Simulation summary

Compound, Symmetry, Case, experimental value, Method, Remark, Result
cassiterite (tin dioxide), -, -, "band gap = 3.8 eV (rutile, powder, UV-vis-NIR diffuse reflectance)", HSE06@PBE, -, theoretical largest spacing between adjacent energy levels near the Fermi level 2.757 eV; theoretical energy gap between occupied and unoccupied states 2.757 eV
TiHfS4, -, two-dimensional crystal, -, HSE06, -, theoretical largest spacing between adjacent energy levels near the Fermi level 1.284 eV; theoretical energy gap between occupied and unoccupied states 1.284 eV
scandium tantalate (ScTaO4), "I-4m2, #119", "Cl_{O} (next to 1 Sc and 2 Ta), 1 of 20 replaced", -, revPBE, -, theoretical largest spacing between adjacent energy levels near the Fermi level 2.881 eV; theoretical energy gap between occupied and unoccupied states 0.000 eV
GaAl3O6, R3, "Er substituting for Al (site 3 of 3), 1 in 12", "GaAl3O6 (alloy, R-3c): band gap = 7.88 eV (film, XPS energy-loss onset)", PBEsol, -, theoretical largest spacing between adjacent energy levels near the Fermi level 2.334 eV; theoretical energy gap between occupied and unoccupied states 0.777 eV
GeSi7, "C2/m, #12", "Ge_{Si}⁰ (site 1 of 7), supercell size: 32 atoms", -, GFN1-xTB (tight binding), -, theoretical largest spacing between adjacent energy levels near the Fermi level 0.399 eV; theoretical energy gap between occupied and unoccupied states 0.399 eV
GaAlInN3, "Pmm2, #25", -, -, HSE06@PBE, -, theoretical largest spacing between adjacent energy levels near the Fermi level 2.132 eV; theoretical energy gap between occupied and unoccupied states 2.132 eV
Ta2YLaO8, "P2, #3", -, -, HSE06@PBE, -, theoretical largest spacing between adjacent energy levels near the Fermi level 5.871 eV; theoretical energy gap between occupied and unoccupied states 5.871 eV
Al2AsSb, "R3m, #160", "Al_{As}⁰, supercell size: 28 atoms", -, PBEsol0, doubtful, theoretical largest spacing between adjacent energy levels near the Fermi level 0.779 eV; cell spin magnetic moment 2 μ_B
AlIn3Sc2N6, "Pm, #6", -, -, r²SCAN, -, theoretical largest spacing between adjacent energy levels near the Fermi level 2.177 eV; theoretical energy gap between occupied and unoccupied states 2.177 eV
ZnMgO2, "P3m1, #156", "N_{O} (next to 3 Mg and 1 Zn), 1 of 16 replaced", Mg0.5Zn0.5O (alloy): band gap = 4.5 eV (film), PBEsol0, -, theoretical largest spacing between adjacent energy levels near the Fermi level 2.045 eV; theoretical energy gap between occupied and unoccupied states 0.000 eV; cell spin magnetic moment 1 μ_B; maximum local spin moment 0.566 μ_B
Mo4S7Se, "P3m1, #156", -, -, r²SCAN, -, theoretical largest spacing between adjacent energy levels near the Fermi level 0.710 eV; theoretical energy gap between occupied and unoccupied states 0.710 eV
InScSb2Te6, -, two-dimensional crystal, -, HSEsol, -, theoretical largest spacing between adjacent energy levels near the Fermi level 0.648 eV; theoretical energy gap between occupied and unoccupied states 0.648 eV